[PET-OMat-S (machine-learned potential)] orthorhombic In2AlAs2Sb (Imm2) (remark: without LO-TO splitting): highest Γ-point phonon frequency = 316 cm^-1
[PET-MAD-S 1.6 (machine-learned potential)] B2AlP2As (P3m1), +2.4% uniaxial strain along [0001], other dimensions held (remark: without LO-TO splitting): highest Γ-point phonon frequency = 713 cm^-1
[PET-OMat-S (machine-learned potential)] tetragonal Cd2ZnS2Se (I-4m2), biaxially strained by +1% in the (001) plane (remark: without LO-TO splitting): highest Γ-point phonon frequency = 275 cm^-1
[PBE+D4] InGaS2 (P-6m2) (remark: without LO-TO splitting): highest Γ-point phonon frequency = 359 cm^-1
[DFT-PBEsol] rhombohedral YAlO3 (R-3c) (remark: without LO-TO splitting): highest Γ-point phonon frequency = 763 cm^-1
[rev-vdW-DF2] 2H-MoTe2, biaxially strained by -2% in the (0001) plane (remark: without LO-TO splitting): highest Γ-point phonon frequency = 287 cm^-1; vs measured: unstrained MoTe2 (P63/mmc): highest zone-centre phonon 290 cm⁻¹ (micro-Raman)
[SevenNet-0 (machine-learned potential)] cubic AuSn2 (Fm-3m), same cell size and shape as AuGa2 (remark: without LO-TO splitting): highest Γ-point phonon frequency = 191 cm^-1
[DFT-PBE] pyrite-type IrSe2 (remark: without LO-TO splitting): highest Γ-point phonon frequency = 225 cm^-1
[Stillinger-Weber (force field)] wurtzite CdSe (P63mc), biaxially strained by -0.75% in the (0001) plane (remark: without LO-TO splitting): highest Γ-point phonon frequency = 262 cm^-1
[DFT-PBEsol] trigonal SiC2 (P-3m1), biaxially strained by -0.5% in the (0001) plane (remark: doubtful; without LO-TO splitting): highest Γ-point phonon frequency = 1175 cm^-1
[DFT-PBE] L12 MnPt3 (Pm-3m), 3 GPa (remark: without LO-TO splitting): highest Γ-point phonon frequency = 205 cm^-1
[DFT-PBEsol] HfZrO4 (P-4m2), +3% uniaxial strain along [110], other dimensions held (remark: without LO-TO splitting): highest Γ-point phonon frequency = 635 cm^-1